Simulation summary

In6As5N (space group P31m, trigonal), under biaxial strain of +1% in the (10-10) plane; BEEF-vdW (remark: without LO-TO splitting); highest Γ-point phonon frequency: 429 cm⁻¹
Co2CaSiSb (space group I4mm, tetragonal), biaxially strained by +2.4% in the (001) plane, cell otherwise fixed; r²SCAN (remark: without LO-TO splitting); highest Γ-point phonon frequency: 361 cm⁻¹
TiTa2 (space group I4/mmm, tetragonal); PET-OMAD-S (machine-learned potential) (remark: without LO-TO splitting); highest Γ-point phonon frequency: 212 cm⁻¹
Sr2AsI (space group R-3m); PET-OMAD-S (machine-learned potential) (remark: without LO-TO splitting); highest Γ-point phonon frequency: 150 cm⁻¹
MgP2O6 (space group C2/m, monoclinic), same cell size and shape as MgAs2O6; r²SCAN (remark: without LO-TO splitting); highest Γ-point phonon frequency: 1228 cm⁻¹
CuAgBa2As2 (space group P-6m2, hexagonal); SevenNet-0 (machine-learned potential) (remark: without LO-TO splitting); highest Γ-point phonon frequency: 157 cm⁻¹
HfNbN (space group Pmn21); MACE-MPA-0 (machine-learned potential) (remark: without LO-TO splitting); highest Γ-point phonon frequency: 490 cm⁻¹
Heusler SnFe2Ti; HSE06 (remark: without LO-TO splitting); highest Γ-point phonon frequency: 294 cm⁻¹
Al2BaH2 (space group P-3m1, trigonal); PET-OMAD-S (machine-learned potential) (remark: without LO-TO splitting); highest Γ-point phonon frequency: 1357 cm⁻¹
roquesite (InCuS2), under biaxial strain of +1% in the (001) plane; r²SCAN (remark: without LO-TO splitting); highest Γ-point phonon frequency: 315 cm⁻¹ [experiment: unstrained InCuS2 (I-42d): highest zone-centre phonon = 328 cm⁻¹ (infrared spectroscopy)]
Re4ZrHf (space group F-43m, cubic); PET-OMat-S (machine-learned potential) (remark: without LO-TO splitting); highest Γ-point phonon frequency: 251 cm⁻¹
InZnAgS3 (space group Cm, monoclinic); r²SCAN (remark: without LO-TO splitting); highest Γ-point phonon frequency: 349 cm⁻¹
SnPbSSe (space group R3m, rhombohedral), at 2 GPa; PET-OMAD-S (machine-learned potential) (remark: without LO-TO splitting); highest Γ-point phonon frequency: 222 cm⁻¹
TiSn4S4Se6 (space group P3m1, trigonal); PET-OMAD-S+D3(BJ) (machine-learned potential) (remark: without LO-TO splitting); highest Γ-point phonon frequency: 331 cm⁻¹
AuLaAs (space group I4_1md, tetragonal); r²SCAN (remark: without LO-TO splitting); highest Γ-point phonon frequency: 207 cm⁻¹
Zr2N2Se (space group P6_3/mmc, hexagonal), at 8 GPa; PBEsol (remark: without LO-TO splitting); highest Γ-point phonon frequency: 646 cm⁻¹